Compound; Space group; Case; Functional; Remark; Calculated band gap [eV]; experimental value
BaSrAuP; F-43m; -; DFT (LDA); -; 0.46; -
Zn3MgO4; Cmmm; -3.6% uniaxial deformation along [100]; r2SCAN+D4; -; 1.99; Zn3MgO4 (alloy, P63mc): band gap 3.83 eV (film, optical absorption)
Bi2Sr4O; I4mm; -; PBEsol+D3; doubtful; 0.86; -
Nb3ZrN4; Pm-3m; -; hybrid DFT (HSE06); -; 0.00; -
Y2S2Te; Immm; -; r2SCAN0; -; 3.59; -
cubic WO3; -; -; DD-PBE0; -; 1.53; WO3 (P21/c): band gap 2.72 eV
Au4RbCs3; Pm-3m; -; hybrid DFT (HSE06); -; 2.31; -
Ti5Mg; P-6m2; at a pressure of 10 GPa; LAK; -; 0.00; -
GaInS2; R3m; -; HSE12; -; 2.32; -
MnAlH6; R-3; -; PBEsol+SOC; -; 0.00; -
BSi2P; I-42d; +2.4% [100] uniaxial strain, lateral dimensions fixed; hybrid DFT (HSE06); -; 0.95; -
scheelite HfGeO4; -; -; DFT-PBEsol; -; 4.21; -